Computed values

TlGaSSe, ultrathin sheet / DFT-HSE06 / calculated smallest direct gap 2.348 eV
MgZnO2 (Pmn21), +1.6% biaxial strain in the (001) plane / GW (G0W0@PBE) / calculated smallest direct gap 3.416 eV [experimental value: MgZnO2 (alloy, P63mc): band gap = 4.5 eV (film)]
Cd2AsI (R3m, #160), lattice parameters set to Cd2AsBr values / DFT-HSE06 / calculated smallest direct gap 0.687 eV
GeBi$_{2}$Te$_{4}$, ultrathin sheet, uniaxially strained by +1% along a shortest lattice vector / PBE0@PBE / calculated smallest direct gap 1.465 eV
Hf3ZrO8 (Amm2), +1.6% biaxial strain in the (001) plane / HSE06@PBE / calculated smallest direct gap 6.200 eV
In4TeSeS2 (P3m1), +1.5% biaxial strain in the (0001) plane / PBE+D3 / calculated smallest direct gap 0.233 eV
Ge3Si3N8 (Pm) / GLLB-SC / calculated smallest direct gap 5.263 eV
rhombohedral ordered Ge$_{0.6}$Si$_{0.4}$ (#166), under biaxial strain of +2.4% in the (0001) plane / HSEsol / calculated smallest direct gap 0.736 eV